With r2SCAN+rVV10, we obtain for rhombohedral silver indium telluride AgIn3Te5 [R3, No. 146] a formation energy of -0.4 eV per atom.

Calculations on In5SbTe4 [I4/mmm] with r2SCAN+rVV10 yield a formation energy of -0.3 eV per atom.

With r2SCAN, we obtain for hexagonal tungsten molybdenum carbide W3MoC3 [P63mc, No. 186] a formation energy of -0.1 eV per atom.

With LDA, we obtain for tetragonal ordered Ga0.5Al0.5Bi [I-42d, No. 122] a formation energy of 0.1 eV per atom.

Calculations on rhombohedral Y4N3Br [R-3m, No. 166] with r2SCAN+rVV10 yield a formation energy of -1.8 eV per atom.

With r2SCAN, we obtain for LiAlW2Si3N8 [Pm] a formation energy of -1.1 eV per atom.

With r2SCAN, we obtain for orthorhombic Ni-Cd compound NiCd2 [Cmcm, No. 63] a formation energy of 0.0 eV per atom.

Calculations on TaCoSi [F-43m] with r2SCAN yield a formation energy of -0.6 eV per atom.

Calculations on Au2MoO4 [C222] with r2SCAN+rVV10 yield a formation energy of -1.1 eV per atom.

With PBEsol, we obtain for tetragonal palladium bismuth telluride Pd3Bi5Te [I4mm, No. 107] a formation energy of -0.2 eV per atom.

Calculations on trigonal HgPtTe2Cl2 [P3121, No. 152] with r2SCAN+rVV10 yield a formation energy of -0.6 eV per atom.

With r2SCAN+U, we obtain for cubic Cs2InHfV3O12 [P213, No. 198] a formation energy of -2.6 eV per atom.

Calculations on hexagonal cesium fluoride [P63/mmc, No. 194] with r2SCAN yield a formation energy of -2.8 eV per atom. In experiments on CsF (Fm-3m), the formation enthalpy is -132.3 kcal/mol, or -2.869 eV/atom (298 K).

Calculations on monoclinic ordered BeTe0.8S0.2 [C2, No. 5] with r2SCAN+rVV10 yield a formation energy of -0.6 eV per atom.

With r2SCAN, we obtain for LiBe2BO4 [I-4] a formation energy of -2.7 eV per atom.

Calculations on Sr2AuGe3 [P6/mmm] with r2SCAN yield a formation energy of -0.7 eV per atom.

Calculations on tetragonal tantalum ruthenium copper germanide Ta2Ru4CuGe [P4/mmm, No. 123] with r2SCAN yield a formation energy of -0.4 eV per atom.

Calculations on monoclinic Rb6PdGe4Cl24 [C2/m, No. 12] with r2SCAN+rVV10 yield a formation energy of -1.5 eV per atom.

With r2SCAN, we obtain for trigonal Cu-Zn-Al compound Cu5Zn3Al3 [P3m1, No. 156] a formation energy of -0.2 eV per atom.

Calculations on monoclinic (B3P4H16)(BF4) [Cm, No. 8] with r2SCAN+rVV10 yield a formation energy of -0.7 eV per atom.

Calculations on MgZnC [F-43m] with r2SCAN yield a formation energy of 0.3 eV per atom.

With PBEsol, we obtain for CrB-type calcium monosilicide [Cmcm, No. 63] a formation energy of -0.6 eV per atom. Measurements on CaSi (Cmcm) find a formation enthalpy of -99.21 kJ/mol (powder, 298 K, Knudsen effusion mass spectrometry and microbalance).

Calculations on orthorhombic beryllium vanadium nitride Be2VN3 [Cmc21, No. 36] with r2SCANh yield a formation energy of -1.1 eV per atom.

With r2SCAN+rVV10, we obtain for cubic indium fluoride InF2 [Fm-3m, No. 225] a formation energy of -2.3 eV per atom.